In experiments on unstrained Pd (Fm-3m), the resistivity is 10.8 μΩ cm (293 K). GGA-PBEsol gives face-centered cubic Pd (+3.38% shear deformation between [110] and [001]) a bulk resistivity at room temperature of 8 micro-ohm cm.

Experiment gives unstrained TiB2 (P6/mmm) a resistivity of 6.6 μΩ cm (single crystal, 298 K, four-point ac impedance). r²SCAN gives TiB2 in No. 191 (lattice fixed to that of ZrB2) a bulk resistivity at room temperature of 14 micro-ohm cm.

r²SCAN predicts that CsCl-type MgY (+2.4% strain applied along the [110] axis) has a bulk resistivity at room temperature of 32 micro-ohm cm.